monoclinic TiSi3O8 [P2/m] was studied in PBEsol, where its volume equals 8.5 Å³ per atom.
hexagonal MnU2 [P6/mmm] was studied in r2SCAN (remark: doubtful), where its volume equals 17.3 Å³ per atom.
bcc copper (under an applied pressure of 2 GPa) was studied in HSE06, where its volume equals 11.8 Å³ per atom. Experimentally, Cu (Fm-3m) at ambient pressure has a volume of 11.60 Å³/atom (diffraction).
Within PBEsol, orthorhombic KAsNb2O6 [Amm2] (under an applied pressure of 6 GPa) is found to have a volume of 12.6 Å³ per atom.
Within r2SCAN, HfPd2Cu [I4/mmm] is found to have a volume of 15.2 Å³ per atom.
stillwellite-type lead borophosphate was studied in PBEsol, where its volume equals 11.9 Å³ per atom. When it is measured, the volume is 11.55 Å³/atom (diffraction).
rhombohedral Pb3SiC6 [R3m] was studied in BEEF-vdW, where its volume equals 15.5 Å³ per atom.
Within rev-vdW-DF2, eriochalcite (H4CuO2Cl2) is found to have a volume of 12.2 Å³ per atom. In the lab, it shows a volume of 12.48 Å³/atom (diffraction).
monoclinic Pt4SnS10 [C2/m] (under an applied pressure of 4.5 GPa) was studied in rev-vdW-DF2, where its volume equals 17.5 Å³ per atom.
Within PBEsol, hexagonal K4Na2PBi [P-6m2] is found to have a volume of 34.1 Å³ per atom.
Rh8Au [I4/mmm] was studied in GFN1-xTB (tight binding), where its volume equals 14.7 Å³ per atom.
triclinic ordered CuAl0.5Ga0.5S0.5Se1.5 [P1] was studied in PBEsol, where its volume equals 20.6 Å³ per atom.
tetragonal Ga5IrHf [P4/mmm] was studied in r²SCAN+D3(BJ)+SOC, where its volume equals 16.6 Å³ per atom.
Within Stillinger-Weber (force field), HgTe [F-43m] is found to have a volume of 33.7 Å³ per atom. Measurements on HgTe (F-43m) find a volume of 33.50 Å³/atom (diffraction).
tetragonal Ni2KSe2 [I4/mmm] was studied in LDA, where its volume equals 18.3 Å³ per atom. Measurements on it find a volume of 20.49 Å³/atom (diffraction).
TiS [P-6m2] (at 16 GPa) was studied in PET-OMAD-S (machine-learned potential), where its volume equals 13.0 Å³ per atom. Experimentally, TiS (R-3m) at ambient pressure has a volume of 14.86 Å³/atom (diffraction).